First-principles data

[r2SCAN] ordered Si₀.₅Sn₀.₅ [I4̄m2], at 2 GPa: volume per atom = 21.0 Å^3/atom
[PBE] LiBeAs [P6₃/mmc]: volume per atom = 15.7 Å^3/atom [expt.: LiBeAs (P4/nmm): volume 14.57 Å³/atom (diffraction)]
[PET-OMat-S (machine-learned potential)] wurtzite GaN [P63mc], +2% uniaxial strain along [1-100]: volume per atom = 11.9 Å^3/atom [expt.: unstrained GaN (P63mc): volume 11.52 Å³/atom (diffraction)]
[PBE+D3(BJ)] WMoS2Se2 [Pm]: volume per atom = 18.6 Å^3/atom